DFT results

formula & symmetry & case & method & remark & result & observed \\
\hline
Sc2ZnAl3 & P6_3/mmc & - & HSE06 hybrid DFT & - & calculated band gap 0.00 eV & - \\
Sc2Bi3SbTe9 & P1 & neutral antimony-on-bismuth antisite (site 3 of 3), 30-atom cell & r2SCAN+D3(BJ) & - & mean outward shift of the defect site's first shell of neighbours -0.049 Å; largest shift of a host atom 0.077 Å & - \\
In3GaPSb3 & Cm & (010) surface, 6.6 Å film & DFT (PBEsol) & - & electron affinity 4.59 eV & - \\
Zr2Rh2InGa & Amm2 & - & AM05 & - & density of states within about 0.4 eV of the Fermi level 0.741 states/eV per atom & - \\
(010)-oriented orthorhombic AgGaS2 surface & - & 11.9 Å film & HISS & - & calculated band gap 3.22 eV & AgGaS2 (Pna21): band gap = 2.7 eV (nanostructure, 295 K, optical absorption) \\
Pd2B & Pnnm & aluminum dopant on a boron site, 1 in 8 & PET-MAD-S 1.6 (machine-learned potential) & - & substitution energy -0.24 eV & - \\
La2NiGeO6 & C2/m & neutral lanthanum vacancy, 30-atom cell, from the pure elements & r2SCAN meta-GGA & not the ground state & defect formation energy 11.60 eV & - \\
Ti2GaC MAX phase & P6_3/mmc & - & BEEF-vdW & - & density of states within about 0.4 eV of the Fermi level 0.389 states/eV per atom & - \\
CaSc2MoO6 & R3 & Cl substituting for O (4-fold site), 1 in 24 & r2SCAN+rVV10 & - & calculated widest gap near the Fermi level 0.551 eV; calculated gap between filled and empty levels 0.551 eV & - \\
LaIrAl2 & Cmcm & - & DFT (PBEsol) & - & energy of formation -0.78 eV per atom & - \\
Zr4PtCu & P4/mmm & - & HSE06 hybrid DFT & - & density of states within about 0.2 eV of the Fermi level 0.497 states/eV per atom & - \\
(010)-oriented In2Al2PSb3 surface & Cm & 6.6 Å film & HSEsol & - & electron affinity 4.61 eV & - \\
MgAg2GeTe4 & I-42m & neutral magnesium-on-germanium antisite, 32-atom cell, from the pure elements & PET-OMat-S+D3(BJ) (machine-learned potential) & - & defect formation energy -0.78 eV & - \\
Pt3Pd2 & - & slab model of the (110) surface, about 8 Å thick ({100} on the underlying cubic axes), with Cu for the outermost Pd & DFT (PBEsol) & - & density of states within about 0.2 eV of the Fermi level 1.591 states/eV per atom & - \\
FeNi6Ag & P4/mmm & chromium dopant on an iron site, 1 in 4 & optPBE-vdW & - & largest spin moment on one atom 2.773 μB & - \\
(110)-oriented Y2IrIn surface & P4/mmm & 9.7 Å film & SevenNet-0 (machine-learned potential) & - & surface energy 0.88 J/m² & - \\